DFT results

Compound	Space group	System	experiment	Functional	Remark	Result
Ru5Ni	P-6m2	P = 20 GPa	-	DFT-PBEsol	-	density of states within about 0.2 eV of the Fermi energy 0.888 states/eV per atom
Pt2Se3Te	P3m1	under uniaxial strain of -2% in the [1-100] direction	-	r²SCAN+D3(BJ)	-	lowest optical-branch frequency at the BZ center (negative for an imaginary mode) 32.36 cm-1
LaAg2Ga2	I4/mmm	-	-	DFT-HSE06	-	V/N 21.3 A^3/atom
SrCu2Te2	I4/mmm	-	-	PET-MAD-S 1.6+D3(BJ) (machine-learned potential)	-	formation energy per atom -0.75 eV per atom
Ni2AuSn2	P3m1	P = 12 GPa	-	MACE-MPA-0 (machine-learned potential)	without LO-TO splitting	ω_max(Γ) 262 cm-1
GaAl3SbAs3	Pmm2	-	-	DFT-HSE06	doubtful	orientationally averaged effective hole mass (harmonic average) 0.326 m_e
SrCa2Se3	Immm	-	-	DFT-PBEsol	-	static dielectric constant κ 12.2
Pb2CuO4	I4/mmm	-	-	DFT-r2SCAN	-	V/N 13.0 A^3/atom
NaLiLaYTe4	P2/m	-	-	DFT-r2SCAN	-	V/N 31.9 A^3/atom
ZnPb2Se3	P-3m1	-	-	vdW-DF-C09	-	density of states within about 0.2 eV of the Fermi energy 0.015 states/eV per atom; Voigt–Reuss–Hill shear modulus 23.12 GPa; VRH Young's modulus 61.55 GPa; C11 82.12 GPa; C12 49.09 GPa; C13 48.57 GPa
Rb3CO3F	P6_3/m	-	Rb3CO3F (R-3c): volume = 18.92 Å³/atom (diffraction)	SG4	-	V/N 19.1 A^3/atom
LaAuS2O	P2_1	-	-	DFT-r2SCAN	-	static dielectric constant κ 12.3
3R-molybdenum disulfide	-	under uniaxial strain of -1% in the [1-100] direction	-	PET-MAD-S 1.6+D3(BJ) (machine-learned potential)	-	lowest optical-branch frequency at the BZ center (negative for an imaginary mode) 263.2 cm-1
Ge2S3Se	Cm	-	-	PET-OMAD-S+D3(BJ) (machine-learned potential)	doubtful: it relaxed to a cell whose proportions differ from the given one's by over 8%	V/N 24.0 A^3/atom
HfZrV2Ge2	I4mm	in the HfZrNb2Ge2 lattice	-	DFT-PBEsol	without LO-TO splitting	ω_max(Γ) 248 cm-1
MnGa	P2_13	-	-	DFT (LDA)	-	density of states within about 0.2 eV of the Fermi energy 1.070 states/eV per atom; electron spin polarization in an energy window around E_F -24.51 %; maximum site-projected spin moment 2.501 μB